DFT results

PtSe6SnTi [P3m1, No. 156], +2.4% biaxial strain in the (0001) plane by SCAN+rVV10 => atomic volume 24 Å³ per atom
zinc-blende ZnS [F-43m] by PBEsol => κ_l,avg (300 K, no isotope scattering) 47.98 W/mK
CsK2Ac3Te6 [C2/m] by AK13 => direction-averaged optical dielectric constant 4.404, orientationally averaged refractive index in the long-wavelength limit 2.099
AgCl4Cu3 [I-42m, No. 121], -1.6% biaxial strain in the (001) plane by HSE06 => ε_⊥ (normal to the (001) plane) 2.545 %
Al4CuGa2Y [P4/mmm, No. 123] by MACE-MPA-0 (machine-learned potential) => heat of formation -0.3 eV/atom
BeTe [P42/mnm], +2% uniaxial strain along [110] by PBEsol => total energy per atom referenced to zero strain 1.601 meV atom⁻¹, axial stress under uniaxial loading (tensile positive) 1.131 GPa
AlO6ScY2 [C2/m, No. 12] by HSE06 => heat of formation -3.5 eV/atom
OsP4 [C2221, No. 20] by PBEsol => atomic volume 15 Å³ per atom
SrZn5 [P6/mmm, No. 191] by r2SCAN+SOC => atomic volume 18 Å³ per atom [lab value: SrZn5 (Pnma): volume = 19.59 Å³/atom (diffraction)]
SnTiSi2O7 [C2] by HSE06 => theoretical minimum vertical band gap 2.735 eV
MgCd2S3 [P-3m1], -1.5% biaxial strain in the (0001) plane by r2SCAN => softest optical mode frequency at q = 0 (negative if unstable) 79.58 1/cm, average κ_L at 300 K 2.658 W/mK, phonon thermal conductivity κ_ph in the plane normal to c at 300 K 2.753 W/mK, κ_ph ∥ c at 300 K 2.468 W/mK, κ_l,avg (300 K, no isotope scattering) 2.673 W/mK
Co2Mg2O5Zn [Imm2, No. 44] by PBEsol+U => atomic volume 12 Å³ per atom
MoPtRhTa [Pmmm, No. 47] by rev-vdW-DF2 => theoretical E_gap 0.0 eV
IrMo3Zr2 [R-3m, No. 166], +1.5% shear strain between [11-20] and [1-100] by r2SCAN+SOC => electronic DOS in a window of about ±0.2 eV centered on the Fermi energy 0.705 states/eV per atom
InGa5AlSb7 [R3m] by r2SCAN => atomic volume 30 Å³ per atom
Au2BaS2Se2Sn [C2, No. 5], on the lattice of BaAg2SnS2Se2 by HSE06 => theoretical E_gap 0.7 eV